Simulation summary

Within r²SCAN, Hg (#191) is found to have a mean atomic volume of 26 Å3/atom. As measured, Hg (P21/c) has a volume of 45.13 Å³/atom (diffraction).